{"compound": "A7 P", "space_group": "R-3m", "experimental value": "bulk modulus = 46 GPa (rhombohedral, powder, high-pressure phase, extrapolated to zero pressure, diamond anvil XRD)", "method": "r2SCAN+rVV10", "bulk modulus B [GPa]": 66}
{"compound": "Ba1 In1", "space_group": "Cmcm, #63", "method": "r2SCAN+rVV10", "rigidity modulus [GPa]": 14, "tensile modulus [GPa]": 34}
{"compound": "In1 Se4 Y8", "space_group": "I4/m, #87", "method": "r²SCAN", "bulk modulus B [GPa]": 64}
{"compound": "Fe3Co", "space_group": "P4/mmm", "method": "r2SCAN, with independent particles", "film extinction coefficient at 193 nm": 1.63, "film n at 193 nm": 0.84, "thickness giving an optical density (OD) of 3 at a wavelength of 193 nm [nm]": 70}
{"compound": "Ge1 K1 Na1 O3", "space_group": "Pna2₁, #33", "method": "r²SCAN", "crystallographic density D_x [g/cc]": 3.47, "energy above the lowest-energy combination of other phases [meV atom⁻¹]": 0, "E_coh per atom [eV/atom]": 4.33}
{"compound": "Cr2 Mg1 O4", "space_group": "Fd3̄m, #227", "experimental value": "highest zone-centre phonon = 684 cm⁻¹ (single crystal, Raman)", "method": "r2SCAN+U", "remark": "without LO-TO splitting", "highest optical phonon frequency at Γ [cm⁻¹]": 682}
{"compound": "Hf3Ge2", "space_group": "P4/mbm", "method": "r²SCAN", "rms Fermi velocity [10⁵ m/s]": 3.74, "plasma frequency for light polarized along a [eV]": 3.30, "b-axis plasma energy ħω_p [eV]": 3.30, "ω_p,c [eV]": 3.75}
{"compound": "Ca3 Li4 N6 Si2", "space_group": "C2/m, #12", "method": "r2SCAN, at 300 K with vibrations", "r2SCAN volume at 300 K including vibrational effects [Å³ per atom]": 11.31}
{"compound": "B3 Ti2", "space_group": "Cmcm, #63", "system": "(010) surface plane", "method": "r²SCAN", "surface energy γ [J/m^2]": 2.5}
{"compound": "GaAl7N8", "space_group": "Cm", "method": "r²SCAN", "κ_ph,a (300 K, r2SCAN BTE) [W m⁻¹ K⁻¹]": 124.89, "κ_ph(300 K) parallel to b from the Peierls–Boltzmann equation at the r²SCAN level [W m⁻¹ K⁻¹]": 147.19, "κ_L along c at 300 K (r2SCAN-BTE) [W m⁻¹ K⁻¹]": 137.54, "mean free path above which phonons carry half of the heat at 300 K (Boltzmann transport, r²SCAN) [nm]": 656.7, "direction-averaged phonon thermal conductivity of the isotopically pure crystal at 300 K from the Boltzmann transport equation with r2SCAN [W m⁻¹ K⁻¹]": 142.86, "four-phonon (4ph) share of scattering among the phonons responsible for heat transport at 300 K from the Peierls–Boltzmann equation in r2SCAN [%]": 2.0}
{"compound": "Ca4 Mn1 S5", "space_group": "I4̄, #82", "method": "r2SCAN+rVV10", "rigidity modulus [GPa]": 7, "tensile modulus [GPa]": 21}
{"compound": "foordite (SnNb₂O₆)", "method": "r2SCANh", "static relative permittivity": 137}
{"compound": "Er3AlC", "space_group": "Pm-3m", "system": "(110) surface", "method": "r²SCAN", "E_vac − E_F [eV]": 2.4}
{"compound": "H4 Th2 Tl1", "space_group": "I4/mcm, #140", "method": "r2SCAN+rVV10", "volume [Å³ per atom]": 14}
{"compound": "Ag4SiO4", "space_group": "P42/n", "method": "G0W0@r2SCAN, with spin-orbit coupling where it matters, at 300 K", "DOS mass of electrons m_de from G0W0 quasiparticle bands [m_e]": 0.80}
{"compound": "ordered AgInTe₀.₅S₁.₅", "space_group": "C2, #5", "method": "AMSET without the carriers' screening of phonons (r2SCAN's bands fitted to HSE06's, with spin-orbit coupling)", "POP share of the total hole scattering rate at 600 K (pure crystal) [%]": 91, "AMSET peak σS² along the most favorable axis divided by σS² along the least favorable axis at equal p-type doping and 600 K": 1.1, "doping-optimised p-type AMSET power factor along the most favourable axis at 600 K [μW/(cm K²)]": 6.3, "p-type conductivity at p = 10¹⁹ cm⁻³ and 600 K (AMSET) [S/cm]": 9, "hole drift mobility μ computed using AMSET at a carrier density of 10¹⁹ cm⁻³ and 600 K [cm² V⁻¹ s⁻¹]": 6}
{"compound": "Ag4(SO4)Se", "space_group": "P213", "system": "(210) surface", "method": "r²SCAN", "surface energy γ [J/m^2]": 0.4}
{"compound": "Au1 Bi2", "space_group": "Pa3̄, #205", "method": "r2SCAN+rVV10", "bulk modulus B [GPa]": 75}
{"compound": "rock-salt RbBr", "experimental value": "formation enthalpy = -389 kJ/mol (298 K)", "method": "r²SCAN", "E_form [eV/atom]": -2.0}
{"compound": "Fe1 Ta6 W5", "space_group": "Immm, #71", "method": "r²SCAN", "net magnetization [μB per atom]": 0.0}
{"compound": "Mn3Cu13", "space_group": "Im-3m", "method": "r²SCAN", "bulk modulus B [GPa]": 142}
{"compound": "O3 W1", "space_group": "P2₁/c, #14", "experimental value": "O3 W1 (triclinic, P-1): density = 7.16 g/cm³, cohesive energy = 6.3084 eV per atom (0 K)", "method": "r²SCAN", "crystallographic density D_x [g/cc]": 7.25, "energy above the lowest-energy combination of other phases [meV atom⁻¹]": -49, "E_coh per atom [eV/atom]": 6.44}
{"compound": "Al1 B1 S4 Zn1", "space_group": "I4̄, #82", "system": "(103) surface plane", "method": "r2SCAN+rVV10", "surface energy γ [J/m^2]": 0.7}
{"compound": "Al2 Pt5 Sc1", "space_group": "I4/mmm, #139", "method": "r²SCAN", "net magnetization [μB per atom]": 0.0}